Calculated properties

Compound & Symmetry & System & experiment & Functional & Result \\
\hline
Mn₃CoB₄ & No. 6 & - & - & DFT-PBEsol & average volume per atom 7.9 Å3/atom \\
C₅Ge₂Si₅ & No. 25 & - & - & PET-MAD-S 1.6 (machine-learned potential) & Debye temperature from elastic wave velocities 693.5 K \\
GaAlBi2 & P-4m2 & -1% uniaxial strain along [001] & - & DFT-PBE & minimum optical phonon frequency ω_min at the Γ point (imaginary modes negative) 34.19 cm⁻¹ \\
TiNbSi₄ & No. 22 & -1.6% uniaxial strain parallel to [100] & - & SevenNet-l3i5 (machine-learned potential) & average volume per atom 14.4 Å3/atom \\
SrCeO₃ & No. 156 & - & SrCeO3 (orthorhombic perovskite (Pbnm), Pnma): bulk modulus 110.1 GPa (powder, equation of state) & DFT-PBE & bulk modulus B 100 GPa \\
Co₅Pt₂Cu & No. 156 & (0001) biaxial strain, ε_∥ = +1.5%, ε_⊥ = 0 & - & DFT-PBEsol & average distance from each atom to its closest neighbor 2.512 Å; distance from cobalt to the closest atom in its first coordination shell 2.410 Å; maximum first-shell bond length around cobalt 2.649 Å \\
Ti₂Rh₅Co₂Al₅ & No. 99 & - & - & SevenNet-l3i5 (machine-learned potential) & average volume per atom 13.5 Å3/atom \\
HfNb₃ & No. 10 & - & - & MACE-MPA-0 (machine-learned potential) & minimum optical phonon frequency ω_min at the Γ point (imaginary modes negative) 66.86 cm⁻¹ \\